DFT results

| compound | space group | case | expt. | functional | remark | cell volume per atom [A^3/atom] |
|---|---|---|---|---|---|---|
| HfN2Nb | P-6m2 | - | - | SevenNet-l3i5 (machine-learned potential) | - | 11.4 |
| F2HfI2 | Cmmm | 1 GPa | - | PET-OMAD-S+D3(BJ) (machine-learned potential) | - | 28.4 |
| Fe2Mn | Cmmm | +0.5% (001) biaxial strain | - | MEAM (force field) | - | 12.0 |
| Ti2W3 | Fmmm | - | - | DFT (PBE) | - | 16.4 |
| Al6BaHfNi4 | P6/mmm | +1.2% (0001) biaxial strain | - | SevenNet-0 (machine-learned potential) | - | 16.5 |
| Hf3O8Si | P2/m | 10 GPa | - | DFT (PBEsol) | - | 10.8 |
| PbS2Sb | P63/mmc | - | - | PET-OMAD-S (machine-learned potential) | - | 26.2 |
| BFePt | Cm | - | - | DFT (PBE) | - | 11.1 |
| HfN8TiZr6 | P2/m | - | - | SevenNet-l3i5 (machine-learned potential) | - | 11.9 |
| Ge2N8Si3Sn | Pm | uniaxial strain ∥ [010]: -1% | - | PET-OMat-S (machine-learned potential) | - | 12.1 |
| HfZrO4 | P21 | +1.6% biaxial strain in the (100) plane | - | PET-OMAD-S (machine-learned potential) | - | 11.7 |
| ZnCdW2O6 | R3 | at 10 GPa | - | DFT (PBEsol) | - | 11.0 |
| BiFeO3 | R3c | - | volume 12.40 Å³/atom (10 K, diffraction) | r2SCAN meta-GGA | not the ground state; doubtful | 12.7 |
| Ni2Pt | I4/mmm | - | - | EAM (force field) | - | 11.8 |
| PdTe2 | P-3m1 | at 2 GPa | PdTe2 (P-3m1) at ambient pressure: volume 23.90 Å³/atom (113 K, diffraction) | DFT (PBEsol) | - | 23.7 |
| GeNi2Pt2Si3 | P4mm | -2% (001) biaxial strain | - | PET-OMat-S (machine-learned potential) | - | 13.5 |
| Zr3Nb3C2N4 | P4mm | +1.5% biaxial strain in the (001) plane | - | PET-MAD-S 1.6 (machine-learned potential) | - | 12.0 |
| w-BN | - | +1% (10-10) biaxial strain | unstrained BN (F-43m): volume 5.91 Å³/atom (diffraction) | GFN1-xTB (tight binding) | - | 6.0 |
| GeO4Si | C2 | - | - | rigid-ion Morse (force field) | - | 17.6 |
| CsCl-type CdSr | - | - | volume 32.07 Å³/atom (diffraction) | MACE-MPA-0 (machine-learned potential) | - | 33.9 |
| BiLi2O6V | R3 | - | - | PET-MAD-S 1.6+D3(BJ) (machine-learned potential) | - | 10.1 |
| C6Hf5Nb | C2/m | -1% (001) biaxial strain | - | MACE-MPA-0 (machine-learned potential) | - | 12.2 |
| IrZr2 | I4/mcm | +1% (001) biaxial strain | - | DFT (PBEsol) | - | 19.9 |
| F8MnNi3 | P2/m | -0.8% (001) biaxial strain | - | PET-OMat-S (machine-learned potential) | - | 12.0 |
| CoMnNi2 | Pmmm | uniaxial strain ∥ [100]: -1.6% | - | PET-OMat-S (machine-learned potential) | - | 11.3 |
| MgS3Ti | P1 | - | - | r2SCAN meta-GGA | - | 20.0 |
| Ge4S5Zn | I4/mmm | 4 GPa | - | PET-OMat-S (machine-learned potential) | - | 18.5 |
| VNiSb | F-43m | - | - | r2SCAN meta-GGA | - | 16.9 |
| Ge3HfN8SiSn | Pm | - | - | MACE-MPA-0 (machine-learned potential) | - | 13.7 |
| HfSi2Ti | Pmc21 | - | - | DFT-LDA | - | 15.3 |
| Pt4GeSi | P-6m2 | - | - | r2SCAN meta-GGA | - | 15.3 |
| BaO8SrW2 | I-4 | +0.75% (001) biaxial strain | - | DFT-LDA | - | 15.0 |